Measurements on Cu2MnAl (Fm-3m) find a saturation moment per atom of 0.9 μB (single crystal, 4 K, vibrating sample magnetometer).
Task: estimate the r²SCAN+D4 result for L21 Cu₂MnAl.
Answer: net magnetic moment μ 0.94 μB/atom

When Na2MoO4 (Fd-3m) is measured, the formation enthalpy is -1468.1 kJ/mol (298 K).
Task: estimate the LDA result for sodium molybdenum oxide (Na₂MoO₄) [Fd3̄m, no. 227].
Answer: E_form -2.29 eV atom⁻¹

Task: estimate the rev-vdW-DF2 result for o-TbMnO₃.
Answer: E_form -2.84 eV atom⁻¹

In the lab, CaSi2O5 (P-1) shows a formation enthalpy of -2483 kJ/mol (by high-temperature oxide melt calorimetry).
Q: What does r²SCAN0 give for monoclinic CaSi₂O₅?
A: The E_form is -3.18 eV atom⁻¹.

Experimentally, FeSO4·H2O (C2/c) has a formation enthalpy of -1243 kJ/mol for FeH2SO5 (298.15 K, compiled experimental value).
Task: estimate the vdW-DF3-opt2 result for kieserite-type FeSO₄·H₂O.
Answer: E_form -1.25 eV atom⁻¹

In experiments on AuCl3 (P21/c), the formation enthalpy is -117.6 kJ/mol, or -0.3047 eV/atom (298.15 K).
Task: estimate the SCAN result for gold chloride (AuCl₃) [P2₁/c, no. 14].
Answer: E_form -0.46 eV atom⁻¹

Q: What does r²SCAN+rVV10 give for chromium gallium carbide (Cr₂GaC) [P6₃/mmc, no. 194]?
A: The G_iso is 96.7 GPa, the effective isotropic Young modulus Y is 238 GPa, the ν_iso is 0.231, the elastic stiffness constant C11 is 267 GPa, the elastic stiffness constant C12 is 95.9 GPa and the elastic stiffness constant C13 is 77.4 GPa.

When Y2C (R-3m) is measured, a = 3.625, c = 17.964 Å (diffraction).
Q: What does PBE0 give for Y2C electride [R-3m]?
A: The cell parameter a is 3.631 Å and the cell length c is 18.157 Å.